double perovskite Sr2ZnWO6 (P21/c): theory against experiment

Volume: calculated: PBE 12.9 Å³/atom; PBEsol 12.39 Å³/atom; PET-OMat-S (machine-learned potential) 13.08 Å³/atom; PBE0 12.5 Å³/atom; vdW-DF-C09 12.43 Å³/atom; WC 12.49 Å³/atom; r2SCAN+rVV10 12.37 Å³/atom; PET-MAD-S 1.6 (machine-learned potential) 12.5 Å³/atom; r2SCANh 12.42 Å³/atom; CHGNet 0.3.0 (machine-learned potential) 13.11 Å³/atom; r2SCAN 12.5 Å³/atom; HSE06 12.51 Å³/atom; PET-OMAD-S (machine-learned potential) 12.4 Å³/atom; LDA 12.08 Å³/atom | expt.: 12.52 Å³/atom (diffraction)
Highest zone-center phonon (calculated without LO-TO splitting): calculated: r2SCAN 840 cm⁻¹ | expt.: 855 cm⁻¹ (powder, Raman)